DFT results

TaNbO4 (P21/c), +2.4% biaxial strain in the (100) plane | r²SCAN | electronic density of states near the Fermi level (within about 0.4 eV) 0.382 states/eV per atom | average in-plane stress (σ_xx + σ_yy)/2 (tensile > 0) 9.955 GPa
zirconium platinum sulfide ZrPtS4 (#10), biaxial ε_∥ = -3%, (100) plane | PBE+rVV10L | hole effective mass m_h* harmonically averaged over directions 0.536 m_e
cubic BaSi2 (#213) | GGA-PBEsol | atomic volume 24.7 Å3/atom; vs observed: BaSi2 (P-3m1): volume 25.20 Å³/atom (diffraction)
VWS2Se2 (#156) | PBE+D3(BJ) | heat of formation -0.80 eV per atom
CaSn (Cmcm) | WC | atomic volume 29.6 Å3/atom
MnO2 (Pa-3), spins alternating (001) planes | rSCAN (remark: doubtful: it includes the strain energy of another functional's geometry) | energy referenced to the solution from a ferromagnetic initial guess -61.41 meV per Mn atom
scandium gallium aluminum nitride Sc2GaAl3N6 (#8) | PET-MAD-S 1.6+D3(BJ) (machine-learned potential) | atomic volume 9.4 Å3/atom
Mn-Fe-Co-Ni compound Mn2Fe2CoNi3 (#99), at 20 GPa | SevenNet-0 (machine-learned potential) | atomic volume 10.0 Å3/atom
Ag-Pt-Au compound AgPt3Au2 (#5), biaxial ε_∥ = +0.8%, (001) plane | GGA-PBEsol | electronic density of states near the Fermi level (within about 0.2 eV) 0.747 states/eV per atom | E(ε) − E(0) 1.618 meV atom⁻¹ | average in-plane stress (σ_xx + σ_yy)/2 (tensile > 0) 2.156 GPa
PbZnTe2 (P-6m2), at 0.5 GPa | PBE+D3(BJ) | atomic volume 35.3 Å3/atom
TaZn2 (Fd-3m) | GGA-PBEsol | wavenumber of the lowest-lying optical phonon at the Brillouin zone centre (negative if imaginary) 103.4 1/cm
scandium nickel phosphide ScNiP (#62) | LDA | heat of formation -1.35 eV per atom
Co-Pt-Cu compound CoPtCu (#156), biaxial ε_∥ = +4.5%, (0001) plane | EAM (force field) | E(ε) − E(0) 42.98 meV atom⁻¹ | average in-plane stress (σ_xx + σ_yy)/2 (tensile > 0) 11.53 GPa
15R-SiC, biaxial ε_∥ = -1%, (0001) plane | r²SCAN | wavenumber of the lowest-lying optical phonon at the Brillouin zone centre (negative if imaginary) 170.4 1/cm | mean clamped-ion dielectric constant 6.573 | direction-averaged n(0) 2.564 | birefringence Δn (n_e − n_o) 0.060; vs observed: SiC (15-layer polytype, R3m): size of the birefringence 0.0474 (doped, at 584 nm, interference fringes in a prism); unstrained SiC (15R, R3m): electronic permittivity 6.52 (in the basal plane, 300 K), refractive index 2.6503 (at 589 nm, in the basal plane, prism minimum deflection)
rhenium molybdenum oxide ReMoO6 (#128) | LDA | heat of formation -2.11 eV per atom
Sn2S3Se (#156) | PET-OMAD-S+D3(BJ) (machine-learned potential) | atomic volume 21.7 Å3/atom
HfZr3CN3 (#38), uniaxially strained by -1.2% along [001] | GGA-PBE | computed band gap E_g 0.00 eV
W4S7Se (#156) | rev-vdW-DF2 | atomic volume 18.3 Å3/atom
bismuth niobium oxide BiNbO4 (#52) | GGA-PBEsol | computed band gap E_g 2.86 eV; vs observed: optical gap 3.08 eV (at an unstated temperature, by diffuse reflectance, on a polycrystal)
SnSi4Ge5 (#82), +1% [001] uniaxial strain, lateral dimensions fixed | AM05 | computed lowest direct bandgap 1.137 eV
WMoGe2Si2 (#38) | r²SCAN (remark: doubtful) | electronic density of states near the Fermi level (within about 0.2 eV) 0.095 states/eV per atom
HfSiO4 (#69), uniaxially strained by -0.8% along [010] | r²SCAN (remark: doubtful) | hole effective mass m_h* harmonically averaged over directions 1.788 m_e
pyrite-type RuS2 (Pa-3) | GGA-PBE | unit cell dimension a 5.646 angstrom | density ρ 6.098 g/cm3 | average nearest-neighbor distance 2.262 angstrom | shortest Ru–neighbor distance in the first coordination shell 2.364 angstrom | maximum first-shell bond length around ruthenium 2.364 angstrom; vs observed: a = 5.6 Å (pyrite, 298 K, X-ray diffraction), density 6.14 g/cm³ (C2 type)
K2Sb2ZrS6 (#147) | GGA-PBE (remark: doubtful: it includes the strain energy of another functional's geometry) | heat of formation -0.97 eV per atom